GGA-PBEsol predicts that orthorhombic Ca2Ga4Sr (Immm, #71) (+3.6% biaxial strain in the (001) plane, other dimensions held) has a density of states within about 0.2 eV of the Fermi energy of 0.607 states/eV per atom, a strain energy of 19.04 meV/atom and a half-trace of the in-plane stress tensor (compression negative) of 2.966 GPa.
vdW-DF-cx gives Cu2Sb-type manganese aluminum germanide (+2% uniaxial strain along [001], other dimensions held) a calculated bandgap of 0.00 eV. As measured, unstrained MnAlGe (P4/nmm) has a band gap of 0 eV (metallic, no gap).
r2SCAN meta-GGA gives orthorhombic In4P3Sb (Amm2, #38) (+1.5% biaxial strain in the (100) plane) a lowest optical-branch frequency at the BZ center (negative for an imaginary mode) of 39.53 cm-1.
r2SCAN meta-GGA predicts that aluminum nitride (AlN) (-1.6% biaxial strain in the (11-20) plane) has a mean atomic volume of 10.2 Å^3/atom. In experiments on unstrained AlN (P63mc), the volume is 10.43 Å³/atom (diffraction).
r2SCAN meta-GGA gives SrMg2P2 (P-3m1) (+0.8% uniaxial strain along [0001]) a strain energy of 0.431 meV/atom and a stress along the uniaxial loading direction (positive for tension) of 0.796 GPa.
r²SCAN+rVV10 predicts that CrGa2Te4 (P-3m1) has a mass per unit volume of 5.644 g cm⁻³, an average distance from each atom to its closest neighbor of 2.654 Å, a lattice parameter a of 4.145 Å, a c-axis lattice parameter of 13.87 Å and an average distance from the Te site to its first coordination shell of 2.717 Å.
r2SCAN meta-GGA predicts that Ba2La2InGa3Al4 (I4mm) (on the lattice of Ba2Sr2InGa3Al4) has a lowest optical-branch frequency at the BZ center (negative for an imaginary mode) of 64.39 cm-1.
r2SCAN meta-GGA gives K2PtH4 (I4/mmm) a mean atomic volume of 18.1 Å^3/atom.